## AgSn [P2/m]
HSE06 results
remark: doubtful: it includes the strain energy of another functional's geometry
formation energy: 0.13 eV per atom

## triclinic CaWSeO₃ [No. 1]
optB88-vdW results
electron effective mass: 2.27 electron masses

## alpha-zinc diphosphide [No. 96], +1% (001) biaxial strain
r²SCAN results
lattice constant a: 5.110 Å
lattice constant c: 18.30 Å
density: 3.540 g/cm³
mean distance to the nearest neighbour: 2.237 Å
shortest distance from P to its first shell of neighbours: 2.178 Å
longest distance from P to its first shell of neighbours: 2.412 Å
observed: unstrained ZnP2 (tetragonal, P41212): a = 5.07, c = 18.65 Å, density = 3.51 g/cm³

## trigonal TiTaGaC [No. 164], (0001) biaxial strain, ε∥ = +3%, ε⊥ = 0
PBEsol results
density of states within about 0.2 eV of the Fermi level: 0.329 states/eV per atom
energy relative to the unstrained cell: 31.33 meV/atom
mean in-plane stress, positive in tension: 11.48 GPa

## rhombohedral PtNi₃O₆ [No. 146], +2% (0001) biaxial strain
LDA+U results
magnetic moment: 0.00 μB per atom

## orthorhombic Cd₂AlNO₂ [No. 36]
r²SCAN+D3(BJ) results
volume: 13.7 Å³ per atom

## Ca2IrH5 [I4mm]
r²SCAN results
lowest optical phonon at the zone centre (negative if imaginary): 152.8 cm⁻¹

## SrSiF [R-3m]
SOGGA11 results
remark: doubtful: it relaxed to a cell whose proportions differ from the given one's by over 8%; without LO-TO splitting
highest zone-center phonon: 376 cm⁻¹

## rhombohedral TaNb₅C₃ [No. 146]
PBEsol results
volume: 13.8 Å³ per atom

## trigonal ordered Ga₀.₂₅Al₀.₇₅As₀.₂₅Sb₀.₇₅ [No. 156], +2.4% uniaxial deformation along [0001]
PBEsol+D3(BJ) results
energy relative to the unstrained cell: 5.275 meV/atom
uniaxial stress, positive in tension: 2.626 GPa

## wurtzite cadmium monosulfide, +1.5% shear, axes [0001] and [1-100]
PET-OMat-S+D3(BJ) (machine-learned potential) results
remark: without LO-TO splitting
highest zone-center phonon: 297 cm⁻¹
observed: CdS (F-43m): highest zone-centre phonon = 246 cm⁻¹ (film, 4.1 nm, 100 K, in situ resonant Raman)

## monoclinic BaGeAs₂O₈ [No. 12], -0.5% (001) biaxial strain
SevenNet-l3i5+D3(BJ) (machine-learned potential) results
energy relative to the unstrained cell: 0.368 meV/atom
mean in-plane stress, positive in tension: -0.837 GPa